La2Y2N2S3 (C2/m, #12), without spin polarization
functional: GGA-PBE
theoretical density: 4.70 g/cm3
cohesive energy of the solid: 6.01 eV/atom

YMg2Si2 (P4_2/mnm, #136)
functional: r²SCAN
average volume per atom: 20.6 Å^3/atom

Os3As2P4 (P2/m, #10)
functional: r²SCAN
magnetic moment: 0.00 μB/atom

CaFeP2 (Cccm, #66)
functional: r²SCAN
largest atomic magnetic moment: 2.23 μB
saturation magnetization: 0.00 T
spin polarization ratio at the Fermi energy (absolute value): 0.0 %
ferromagnetic stabilization energy relative to the lowest competing magnetic order: -31 meV per magnetic atom

Na2Pd3H9 (P-3m1, #164)
functional: r²SCAN
theoretical density: 4.80 g/cm3
decomposition energy (negative if stable): 43 meV atom⁻¹
cohesive energy of the solid: 2.72 eV/atom
total DOS at the Fermi energy: 0.13 per eV per atom

potassium aluminium hydride (I4_1/a, #88)
functional: r²SCAN
theoretical density: 1.29 g/cm3
decomposition energy (negative if stable): -35 meV atom⁻¹
cohesive energy of the solid: 2.57 eV/atom
experimental value: KAlH4 (Pnma): density = 1.24 g/cm³

PbBi2O4 (C2/m)
functional: r2SCAN+rVV10
calculated lowest direct bandgap: 2.65 eV

Dy2SiPo (R-3m, #166)
functional: r²SCAN
enthalpy of formation: -1.13 eV/atom

EuMoN3 (Pm-3m, #221)
functional: GGA-PBE
theoretical density: 7.63 g/cm3
decomposition energy (negative if stable): 115 meV atom⁻¹
cohesive energy of the solid: 5.36 eV/atom
total DOS at the Fermi energy: 0.63 per eV per atom

EuSiF6 (R-3m)
functional: GGA-PBEsol
f → unoccupied band transition energy within Hubbard-I: 4.6 eV

vacancy-ordered double perovskite Cs2PdBr6 (Fm-3m)
functional: HSE
HSE06 band gap: 1.50 eV
experimental value: band gap = 1.6 eV (indirect)

TlCr3O8 (C2/m, #12)
functional: r²SCAN
largest atomic magnetic moment: 2.22 μB
saturation magnetization: 0.00 T
ferromagnetic stabilization energy relative to the lowest competing magnetic order: -11.8 meV per magnetic atom

lutetium oxide chloride (R-3m, #166)
functional: r2SCAN+rVV10
theoretical density: 6.93 g/cm3
decomposition energy (negative if stable): -106 meV atom⁻¹
cohesive energy of the solid: 6.37 eV/atom

U3Cu4Ge4 (Immm, #71)
functional: r²SCAN
theoretical density: 10.51 g/cm3
decomposition energy (negative if stable): -31 meV atom⁻¹
cohesive energy of the solid: 4.68 eV/atom
total DOS at the Fermi energy: 0.45 per eV per atom

Rb3GeTe3 (C2/m, #12)
functional: GGA-PBE
enthalpy of formation: -0.81 eV/atom

NaCuPt2O6 (Cmmm, #65)
functional: r²SCAN
average volume per atom: 11.2 Å^3/atom

Hg3Te2Br2 (I213)
functional: r2SCAN+rVV10
enthalpy of formation: -0.41 eV/atom

CsCdAs (P6_3/mmc, #194), compare: structure
functional: GGA-PBE
DFT-PBE atomic volume: 36.55 Å^3/atom
GGA-PBE formation energy E_form: -0.409 eV/atom

Zn2AlCr3Se8 (R-3m)
functional: r²SCAN
enthalpy of formation: -0.89 eV/atom

Cs2PtTe2 (Immm)
functional: optB86b-vdW
theoretical density: 6.36 g/cm3
decomposition energy (negative if stable): -51 meV atom⁻¹

CaHfO2(OH)2 (Pnc2, #30), without spin polarization
functional: r2SCAN+rVV10
average volume per atom: 10.4 Å^3/atom

ScMnRh2 (Fm-3m, #225)
functional: r2SCAN+rVV10
magnetic moment: 1.11 μB/atom

Li5Ni3O8 (R-3m, #166)
functional: r2SCANh
largest atomic magnetic moment: 0.46 μB
saturation magnetization: 0.09 T
ferromagnetic stabilization energy relative to the lowest competing magnetic order: 18 meV per magnetic atom

vulcanite cupric telluride (Pmmn, #59)
functional: HSE
average volume per atom: 24.4 Å^3/atom
experimental value: volume = 22.45 Å³/atom (diffraction)

LiCaVO4 (I2_12_12_1, #24), gap: own, wavelength: 589, thickness: 500
functional: r2SCAN+U
calculated absorption onset relative to the band gap: 0.16 eV
calculated Kane energy parameter of the lowest vertical band-to-band transition: 0.02 eV
difference in optical absorption threshold between polarizations: 0.03 eV
linear absorption coefficient at a wavelength of 589 nm: 0.00 per μm
theoretical maximum solar cell efficiency for a film 500 nm thick: 0.0 %
index of refraction n for 589 nm light: 2.11

NaFe5O8 (P4_332, #212)
functional: r2SCAN+U
enthalpy of formation: -1.73 eV/atom

Cr2ZrTe4 (C2/m, #12)
functional: GGA-PBE
largest atomic magnetic moment: 3.25 μB
saturation magnetization: 0.45 T
spin polarization ratio at the Fermi energy (absolute value): 21 %
ferromagnetic stabilization energy relative to the lowest competing magnetic order: 46 meV per magnetic atom

Ba2Y2S5 (C2/m, #12)
functional: GGA-PBE
magnetic moment: 0.00 μB/atom

La2PtCuGe6 (P4mm, #99)
functional: r²SCAN
average volume per atom: 20.0 Å^3/atom

Th3Ir2ZnGa3 (P-62m, #189), without spin polarization
functional: r²SCAN
average volume per atom: 21.0 Å^3/atom

nickel(II) chromate (Cmcm, #63)
functional: r2SCAN+rVV10
calculated lowest direct bandgap: 1.65 eV

Y2CI2 (R-3m, #166)
functional: r2SCAN+D4
average volume per atom: 27.3 Å^3/atom